First-principles data

formula, space group, method, volume per atom [Å^3/atom], measured
Ba₄PdPt, C2/c, r²SCAN+rVV10, 43.8, -
Na₂Mg₂AsP, P4mm, r2SCAN, 22.1, -
TiCuZnGa, Pmmm, r2SCAN, 14.2, -
PdAu₁₄In, Amm2, r2SCAN, 17.6, -
TaAgZn₂, P4/mmm, r2SCAN, 15.6, -
Sr2TiPd4Sb3, P-4m2, r2SCAN, 22.5, -
La2PdPt3Sn2, P3m1, r2SCAN, 22.2, -
Y₅Pd₂Bi, I4/mcm, r2SCAN, 26.3, -
Rb₂NaMnO₄, P2₁/m, r²SCAN+U, 17.3, "volume 17.55 Å³/atom (293 K, diffraction)"
GdSbI6, C2, r²SCAN+rVV10, 42.5, -
CuGeS3, P21/m, r²SCAN+rVV10, 20.5, -
La2PoO2, I4/mmm, r2SCAN, 23.2, -
Ce₄UO₈S₂, R3̄m, r²SCAN+rVV10, 16.0, -
VPd5Au6, Cmmm, r2SCAN, 16.1, -
C₄H₄CdCl₂N₆, C2/c, r²SCAN+rVV10, 13.0, "volume 13.47 Å³/atom (213 K, diffraction)"
C14H10Br2CoN2S2, P2/c, r²SCAN+rVV10, 12.1, -
Ag₇SbTe₆, R3, r²SCAN+rVV10, 26.1, -
LaNiPdGe₂, I4̄m2, r2SCAN, 18.5, -
Li₄Au₂CdAl, P4̄m2, r2SCAN, 15.7, -
NaPb₂MoF₈, P2/m, r²SCAN+U, 15.7, -
Ba₂Cd(OH)₆, P2₁/c, r2SCAN, 11.4, -
AgRe₂O₈, P1̄, r²SCAN+rVV10, 16.4, -
AuHfN, Pmmn, r2SCAN, 16.0, -
TmPt₂Si₂, I4/mmm, r2SCAN, 16.8, volume 16.73 Å³/atom (diffraction)